DFT results

crystal & symmetry & method & longitudinal acoustic velocity (polycrystalline average) [km/s] & transverse acoustic velocity vT in polycrystalline form [km/s] & Debye temperature from elastic constants [K] & experimental value \\
\hline
CoAl & P213 & r2SCAN meta-GGA & 7.330 & 4.212 & 612.5 & CoAl (Pm-3m): Debye temperature = 630 K (calorimetric, adiabatic low-temperature calorimetry) \\
Cr2 Sc1 Te4 & C2/m, monoclinic & DFT (PBEsol) & 3.743 & 2.184 & 246.8 & - \\
Co2 Ni4 Pt1 & Imm2, orthorhombic & r2SCAN meta-GGA & 5.441 & 2.768 & 410.1 & - \\
half-Heusler TiNiGe & F-43m & HISS & 6.712 & 3.823 & 519.3 & - \\
Co2Ni2InSnSb2 & Pmm2 & DFT (PBEsol) & 4.846 & 2.514 & 328.5 & - \\
Ag1 O2 P1 S2 Zn1 & C2, monoclinic & WC & 4.018 & 1.859 & 240.4 & - \\
Ag2 F8 Ga1 Ni1 & Cmmm, orthorhombic & DFT (PBEsol) & 4.136 & 1.584 & 225.1 & - \\
Ge1 Pt1 Si1 Ti2 & Pmc21, orthorhombic & HSE06 hybrid DFT & 5.906 & 3.288 & 441.5 & - \\
Cl5 Cs1 Ni1 Rb1 & Imm2, orthorhombic & SOGGA & 2.583 & 1.436 & 153.7 & - \\
MgCd3Se4 & P-43m & HSE06 hybrid DFT & 3.826 & 1.836 & 201.7 & - \\
VPd3 & Pm-3m & PET-OMat-S (machine-learned potential) & 5.213 & 2.804 & 379.7 & VPd3 (I4/mmm): longitudinal speed of sound = 5.14 km/s (by ultrasonic measurement, on a polycrystal), transverse speed of sound = 2.66 km/s (by ultrasonic measurement, on a polycrystal) \\
Ag2 Au1 Rh1 & Cmmm, orthorhombic & DFT (PBEsol) & 4.063 & 1.816 & 242.6 & - \\
Al4 As1 Bi1 P2 & I-4, tetragonal & DFT (PBEsol) & 5.454 & 3.043 & 352.4 & - \\
Mo1 Nb1 Pt2 Si6 W1 & Cm, monoclinic & DFT (PBEsol) & 5.548 & 2.771 & 381.3 & - \\
Co1 Mn1 Ru1 Si1 & F-43m, cubic & MACE-MPA-0 (machine-learned potential) & 6.492 & 3.538 & 510.3 & - \\
Fe1 Ni4 & I4/m, tetragonal & r2SCAN meta-GGA & 6.140 & 3.271 & 492.5 & - \\
Zr4Rh4Sb3As & P-43m & DFT (PBEsol) & 5.368 & 2.823 & 347.0 & - \\
Al4 As2 Ga1 In1 P4 & Cm, monoclinic & MACE-MPA-0 (machine-learned potential) & 6.274 & 3.347 & 394.6 & - \\
antiperovskite Sr3NSb & Pm-3m, cubic & DFT-LDA & 4.795 & 2.973 & 329.0 & - \\
RhCo2Ni & P3m1 & DFT (PBEsol) & 6.241 & 3.326 & 491.3 & - \\
MgAlGaSnAs4 & I-4 & DFT (PBEsol) & 4.716 & 2.543 & 288.6 & - \\
L12 ZnPt3 & - & PET-OMat-S (machine-learned potential) & 3.895 & 1.805 & 244.6 & - \\
ordered Hf3.5Zr0.5SiC2 & Cm, monoclinic & DFT (PBEsol) & 5.437 & 3.151 & 420.3 & - \\
ordered LaAl0.5Ga0.5 & Cmcm, orthorhombic & DFT (PBEsol) & 4.175 & 2.430 & 275.5 & - \\
Cu8 Li5 Zn1 & C2/m, monoclinic & DFT (PBEsol) & 4.632 & 2.380 & 347.7 & - \\
H6 K2 Pd1 & Fm-3m, cubic & r2SCAN meta-GGA & 3.578 & 2.029 & 272.7 & - \\
Co8LiZn3Ge4 & I4/mmm & DFT (PBEsol) & 5.652 & 2.995 & 443.8 & - \\
ordered Ti2Mo0.5W0.5P2 & P4/m, tetragonal & DFT (PBEsol) & 6.927 & 3.946 & 544.8 & - \\
Ge7C & P-43m & r2SCAN meta-GGA & 5.484 & 3.299 & 401.6 & - \\
CuAgAl2S3Te & P1 & DFT (PBEsol) & 4.879 & 2.404 & 289.9 & - \\
Ga1 Pd1 Y2 & Fm-3m, cubic & MACE-MPA-0 (machine-learned potential) & 4.202 & 2.142 & 252.6 & - \\
half-Heusler NbCoGe & - & r2SCAN meta-GGA & 6.457 & 3.642 & 487.3 & - \\